PBEsol predicts that SrBiFeZrO6 (R3) (remark: not the ground state) has a magnetic moment per atom of 0.50 Bohr magnetons per atom.
PBEsol predicts that Fe₃Mn (Pmma) ([100] axis strained uniaxially by +4.5%) has a lattice constant a of 4.100 Å, a b-axis length of 3.946 Å, a c lattice constant of 5.437 Å, a D_calc of 8.400 g/cc, an avg. NN distance r_NN of 2.389 Å and a smallest first-neighbour distance of manganese of 2.377 Å.
N12 gives CrCo3S6 (R-3) a DOS near E_F (about ±0.2 eV) of 0.445 states/eV per atom, a spin polarisation near the Fermi level of -39.02 % and a largest local magnetic moment (spin contribution) of 0.878 μ_B.
WC gives anatase titanium(IV) oxide (I4₁/amd) (-1% (001) biaxial strain) a V/N of 11.3 Å3/atom. Experimentally, unstrained TiO2 (I41/amd) has a volume of 11.37 Å³/atom (298 K, diffraction).
HSE06 predicts that Sc3SnO2 (P63/mmc) (+1.5% shear strain between [0001] and [1-100]) has a calculated E_g of 0.00 eV.
MS0 predicts that GePPd₂Sr (I4mm) (remark: doubtful: it includes the strain energy of another functional's geometry) has a formation energy per atom of -0.79 eV atom⁻¹.
PET-OMat-S+D3(BJ) (machine-learned potential) gives Ba₆SSe₃Te₂ (C2/m) (-0.8% (100) biaxial strain) a V/N of 37.2 Å3/atom.
GW (G0W0@r2SCAN) gives CsH₅O₈P₂ (P1̄) (+3% (100) biaxial strain) a calculated direct gap E_g,dir of 8.847 eV.
rev-vdW-DF2 gives In₂SSe (P6̄m2) (under biaxial strain of +2% in the (0001) plane, other dimensions fixed) (remark: doubtful: the gap is so narrow that the bands may be crossed or inverted) a calculated direct gap E_g,dir of 0.135 eV.
PBEsol+SOC predicts that VMnFeAl (F-43m) has a DOS near E_F (about ±0.2 eV) of 0.722 states/eV per atom, a largest local magnetic moment (spin contribution) of 0.805 μ_B and a maximum absolute local orbital moment of 0.024 μ_B.
RPA@r2SCAN predicts that HfI₂Se (R3m) has a formation energy per atom of -0.66 eV atom⁻¹.
HSE06 gives Al₂As₅B₄N (Cm) a calculated direct gap E_g,dir of 0.828 eV.
LAK predicts that InSc₂Ti (P4/mmm) has a V/N of 22.7 Å3/atom.
LDA gives Ba₂SiO₄ (dibarium silicate) (P2₁/m) (remark: doubtful) a reciprocal of the direction-averaged inverse hole effective mass of 4.243 mₑ.
HSE06+D3 predicts that AsS₂Sb₂ (C2/m) (+2.25% (001) biaxial strain) has a V/N of 24.8 Å3/atom. In the lab, unstrained AsS2Sb2 (C2/m) shows a volume of 24.04 Å³/atom (diffraction).
PBEsol predicts that TaCo6Cu (P4/mmm) (+2% uniaxial strain along [001]) has a V/N of 11.4 Å3/atom.
r2SCAN predicts that IrMn₂O₄ (Imma) (Imma ordered phase, 46% dissimilar pairs) (remark: not the ground state) has a magnetic moment per atom of 1.29 Bohr magnetons per atom.
LDA gives Ag₂BaS₂SeTeV (P1) a magnetic moment per atom of 0.12 Bohr magnetons per atom.
PBEsol gives Cu₂Sn₂U (P4/nmm) a V/N of 19.6 Å3/atom.
LDA gives Ba₄Nb₂O₉ (P6₃/m) (remark: doubtful: it includes the strain energy of another functional's geometry) a formation energy per atom of -3.19 eV atom⁻¹.
v2-sregTM predicts that CuLaN₃ (R3̄m) (lattice fixed to that of LaCuO₃) has a DOS near E_F (about ±0.4 eV) of 0.694 states/eV per atom.
OFR2 gives CaO2 (Pna21) a V/N of 12.3 Å3/atom.
LDA predicts that Ba₂CaRuSe₆ (I4/m) (+2.4% (001) biaxial strain) has a calculated E_g of 0.00 eV.
PET-MAD-S 1.6+D3(BJ) (machine-learned potential) gives CsLiSe (Cmcm) a formation energy per atom of -1.21 eV atom⁻¹.